Crystal; Space group; System; Theory; Remark; Result; experiment
tetragonal Ir2YGeP; No. 107; -; PBEsol; -; volume 16.3 Å³ per atom; -
hexagonal AgCl (silver chloride); No. 194; -; HISS; -; theoretical smallest direct gap 3.671 eV; AgCl (Fm-3m): smallest direct gap 5.15 eV
orthorhombic potassium lithium phosphide (KLi2P); No. 59; -; PBEsol+D3; doubtful; hole mass (harmonic mean over directions) 0.516 m_e; -
tetragonal cadmium zinc selenide (CdZn3Se4); No. 115; +1.5% biaxial strain in (110), no Poisson relaxation; MS-PBEl; -; theoretical band gap 1.17 eV; CdZn3Se4 (alloy, F-43m): band gap 2.46 eV (film, 15 K, photoluminescence)
ZnCd3SSe2Te; Cm; +1% uniaxial strain along [010]; PBEsol; -; lowest optical phonon at the zone centre (negative if imaginary) 31.89 cm⁻¹; -
tetragonal InGaBi2 intermetallic; No. 122; -; PBEsol; -; bulk modulus 39 GPa; -
tetragonal Nb2VRh intermetallic; No. 123; -; PET-OMAD-S (machine-learned potential); -; volume 15.4 Å³ per atom; -
tetragonal LaIr2Ga2 intermetallic; No. 139; -; MACE-MPA-0 (machine-learned potential); -; "shear modulus (Hill average) 46.15 GPa; Young's modulus (Hill average) 121.0 GPa; elastic constant C11 163.6 GPa; elastic constant C12 75.71 GPa; elastic constant C13 79.25 GPa; elastic constant C33 160.8 GPa"; -
monoclinic potassium silver bismuth chloride (KAgBiCl6); No. 5; -; PET-MAD-S 1.6 (machine-learned potential); -; formation energy -1.18 eV per atom; -
NbW; Fd-3m; -2% uniaxial strain along [001]; PBEsol; -; lowest optical phonon at the zone centre (negative if imaginary) 171.8 cm⁻¹; -
Na2YSbO4; P2/m; -; r²SCAN; -; formation energy -2.17 eV per atom; -
cubic hafnium copper selenide (HfCu3Se4); No. 215; -; r²SCAN-L; -; density of states within about 0.4 eV of the Fermi level 0.714 states/eV per atom; -
trigonal cesium lithium indium chloride (Cs2LiInCl6); No. 164; -; r²SCAN; -; "density 3.429 g/cm³; mean distance to the nearest neighbour 2.761 Å; lattice constant a 7.337 Å; lattice constant c 6.236 Å; mean distance from the In site to its 6 nearest neighbours 2.527 Å"; -
MgCd2ZnS4; Pm; -; PBEsol; -; "transverse speed of sound in a polycrystal 2.237 km/s; elastic Debye temperature 264.8 K"; -
BaMn2Sn2; I4/mmm; -; LDA; doubtful: it includes the strain energy of another functional's geometry; formation energy 0.00 eV per atom; -
tetragonal strontium manganese tin oxide (Sr2MnSnO6); No. 87; (001) in-plane biaxial strain of -1.2%; PBEsol; -; magnetic moment 0.30 μB per atom; -